First-principles data

Formula & Space group & System & Theory & Remark & Result & experiment \\
\hline
Zr3Se & Cmcm & - & r2SCAN & - & bulk elastic modulus 117 GPa & - \\
ordered GaP$_{0.5}$As$_{0.5}$ & R$\bar{3}$m, No. 166 & - & r2SCAN+D3(BJ) & doubtful: it includes the strain energy of another functional's geometry & heat of formation -0.30 eV/atom & - \\
WAu$_{3}$ & P6$_{3}$/mmc, No. 194 & - & PET-OMat-S (machine-learned potential) & - & cell volume per atom 17.4 Å³ per atom & - \\
Mn$_{3}$Fe$_{2}$Co & Pm, No. 6 & - & PET-OMat-S (machine-learned potential) & - & wavenumber of the lowest-lying optical phonon at the Brillouin zone centre (negative if imaginary) 60.03 cm^-1 & - \\
Fe7Sn7F34 & C2/m & - & PBEsol+SOC & not the ground state & maximum local spin moment 4.114 Bohr magnetons; maximum absolute m$_{orb}$ over all atomic sites 0.110 Bohr magnetons & - \\
AuInO$_{2}$ & P6$_{3}$/mmc, No. 194 & constrained to the AuBiO$_{2}$ lattice & r2SCAN & - & mean density of states in a window of roughly ±0.2 eV centred on E$_{F}$ 0.260 states/eV per atom & - \\
InGaSbAs & Cm & at 2 GPa & r2SCAN & - & cell volume per atom 27.8 Å³ per atom & - \\
NiAu$_{2}$ & C2/m, No. 12 & under 16 GPa & r2SCAN & - & net magnetic moment μ 0.17 μB per atom & - \\
SrCa3SiGe & Cm & - & MACE-MPA-0+D3(BJ) (machine-learned potential) & - & isotropic aggregate V$_{S}$ 2.701 km/s; Debye characteristic temperature from elastic data 295.4 K & - \\
SrPdCu$_{4}$ & P$\bar{6}$m2, No. 187 & (0001) plane strained biaxially by +1.5% & PET-MAD-S 1.6 (machine-learned potential) & - & strain energy per atom 2.774 meV/atom; average in-plane normal stress (+ tensile, − compressive) 1.766 GPa & - \\
C15 NbCo2 & Fd-3m & +3% uniaxial strain along [001] & PET-OMat-S (machine-learned potential) & - & cell volume per atom 12.8 Å³ per atom & unstrained NbCo2 (Fd-3m): volume 12.95 Å³/atom (diffraction) \\
CH7N7O4 & Pc & at 4.5 GPa & SCAN+rVV10 & - & cell volume per atom 7.5 Å³ per atom & CH7N7O4 (Pc) at ambient pressure: volume 9.59 Å³/atom (293 K, diffraction) \\
Zr3WN6 & Cmc21 & - & r2SCAN & - & electron effective mass 0.95 m0 & - \\
ε-TeI$_{4}$ & - & uniaxial strain ∥ [001]: +2.25% & LDA & doubtful & hole eff. mass (directional harmonic avg.) 1.340 m0 & - \\
RbDyO$_{2}$ & R$\bar{3}$m, No. 166 & - & SevenNet-0 (machine-learned potential) & - & heat of formation -2.73 eV/atom & - \\
Mg2PAs3 & Cmc21 & - & PBEsol & without LO-TO splitting & top zone-centre optical mode 394 cm^-1 & - \\